Simulation summary

Task: estimate the GGA-PBEsol result for ordered In₀.₆Ga₀.₄P₀.₄Sb₀.₆ in R3m (uniaxial strain ∥ [0001]: +1%).
Answer: E_strain 0.811 meV per atom and σ (uniaxial, tension positive) 0.912 GPa

Q: What does HSEsol+SOC give for BaYPt₂ in P4/mmm (at the lattice parameters of CaYPt₂)?
A: The calculated VBM–CBM gap is 0.0 eV.

Q: What does rMS-RPBEl give for Rb₂Li₂ThO₄ in C2/m (+2.25% equibiaxial strain in (010)) (remark: doubtful: the cell isn't fully relaxed)?
A: The E_strain is 4.850 meV per atom and the mean in-plane stress σ∥ (positive = tensile) is 2.106 GPa.

As measured, unstrained Li2O (Fm-3m) has a volume of 8.18 Å³/atom (diffraction).
Task: estimate the r²SCAN result for Li2O in P42/mnm (-1.5% uniaxial strain along [100]).
Answer: V/N 9 Å3/atom

As measured, unstrained Au2Al (phase not stated) has a band gap of 0 eV (metallic, no gap).
Task: estimate the GGA-PBEsol result for Au₂Al in I4/mcm (at the lattice parameters of Au₂In).
Answer: calculated VBM–CBM gap 0.0 eV

Task: estimate the r²SCAN result for Ag₂CdGeSeTe₃ in Cm.
Answer: lowest optical phonon frequency at Γ (imaginary shown as negative) 27.50 cm^-1

Q: What does HSE give for Ga6PAs4Sb in P3m1?
A: The calculated VBM–CBM gap is 0.4 eV.

Task: estimate the HSE result for MAX-phase Ta₂GaC.
Answer: calculated VBM–CBM gap 0.0 eV

Task: estimate the HISS result for ordered PdIn₀.₅Al₀.₅ in P4/mmm (remark: without LO-TO splitting).
Answer: highest-frequency Γ mode without LO–TO splitting 280 cm^-1

Task: estimate the DFT-LDA result for Sr₂GeSe₄ in P2₁/m (remark: doubtful: it includes the strain energy of another functional's geometry).
Answer: E_form -1.3 eV atom⁻¹

Q: What does LMBJ give for CsKAuAs in P2₁/m (under 2 GPa)?
A: The calculated Eg (direct) is 1.441 eV.

Task: estimate the GGA-PBEsol result for WO₂ (tungsten(IV) oxide) in Fm-3m (under 5 GPa) (remark: without LO-TO splitting).
Answer: highest-frequency Γ mode without LO–TO splitting 568 cm^-1